SiGe (space group P-3m1) | Tersoff (force field) | average volume per atom 21 Å³ per atom
tetragonal Al6P5As (space group P-4m2) | PET-MAD-S 1.6 (machine-learned potential) | average volume per atom 21 Å³ per atom
tetragonal PbCl4 (space group I-42m), at 4.5 GPa | rVV10 | average volume per atom 25 Å³ per atom [observed: PbCl4 (C2/c) at ambient pressure: volume = 30.40 Å³/atom (150 K, diffraction)]
P2O2Se (space group I4/mmm) | r2SCAN | average volume per atom 13 Å³ per atom
CdZn4Se4Te (space group Imm2), at 2 GPa | Stillinger-Weber (force field) | average volume per atom 24 Å³ per atom
Mn2CoGa (space group F-43m), +1.2% biaxial strain in the (001) plane | LDA (remark: doubtful) | average volume per atom 11 Å³ per atom
InSbS2 (space group P4/mmm) | LDA | average volume per atom 23 Å³ per atom
hexagonal Ti6AuTe2 (space group P-62m) | r2SCAN | average volume per atom 18 Å³ per atom
orthorhombic BaAgAuGa2 (space group Imm2) | PET-OMat-S (machine-learned potential) | average volume per atom 24 Å³ per atom
Cs2SeF2Cl4 (space group I4/mmm), +0.75% uniaxial strain along [110] | LDA | average volume per atom 24 Å³ per atom
rhombohedral Lu2SiS (space group R-3m) | PBEsol | average volume per atom 21 Å³ per atom
cubic CaLaCuGa (space group F-43m) | MS-B86bl | average volume per atom 25 Å³ per atom